DFT results

ScZrBi (space group I4/mmm) by optPBE-vdW -> V/N 24.5 A^3/atom
CeIrAl4Ga2 (space group P4/mmm) by DFT (PBEsol) -> V/N 18.0 A^3/atom
Ba3Lu2Se6 (space group I4/mmm) by DFT (PBEsol) -> V/N 31.9 A^3/atom
Ca2CrN3 (space group P-1) by HISS -> V/N 13.4 A^3/atom [lab value: volume = 13.78 Å³/atom (173 K, diffraction)]
CClN (space group Pmmn), at a pressure of 3 GPa by DFT-LDA -> V/N 15.0 A^3/atom [lab value: CClN (Pmmn) at ambient pressure: volume = 21.63 Å³/atom (diffraction)]
α-Cd3P2 (space group P4_2/nmc) by MACE-MPA-0 (machine-learned potential) -> V/N 24.6 A^3/atom [lab value: Cd3P2 (Pn-3m): volume = 22.25 Å³/atom (diffraction)]
Ga2AlB2As5 (space group Cm), -1% biaxial strain parallel to (010) by MACE-MPA-0 (machine-learned potential) -> V/N 19.2 A^3/atom
RhHf (space group Pm-3m) by SevenNet-l3i5 (machine-learned potential) -> V/N 17.6 A^3/atom [lab value: volume = 16.80 Å³/atom (diffraction)]
BaSrAl4S8 (space group C222), +1% biaxial strain parallel to (100) by SG4 -> V/N 24.1 A^3/atom
Mg3Pd4Ga2 (space group P-3m1), +2.4% biaxial strain in the (0001) plane by MACE-MPA-0 (machine-learned potential) -> V/N 16.4 A^3/atom
TiOCl (space group Pmmn), -1.5% uniaxial strain along [010] by rev-vdW-DF2 -> V/N 16.0 A^3/atom [lab value: unstrained TiOCl (Pmmn): volume = 17.06 Å³/atom (diffraction)]
Ca2PtRhSi2 (space group P2_1/m), +0.75% biaxial strain parallel to (001) by r2SCAN meta-GGA -> V/N 20.0 A^3/atom
ZrTa6Nb2 (space group P-3m1) by SCAN+rVV10 -> V/N 18.0 A^3/atom
Sc4Bi2PSe (space group P4/mmm) by HSE06 hybrid DFT -> V/N 23.3 A^3/atom
defect chalcopyrite CdAl2Se4 (space group I-4), +0.8% biaxial strain in the (001) plane by DFT (PBEsol) -> V/N 25.5 A^3/atom [lab value: unstrained CdAl2Se4 (I-4): volume = 25.20 Å³/atom (diffraction)]
C5As4 (space group R3c) by r²SCAN+rVV10 -> V/N 22.1 A^3/atom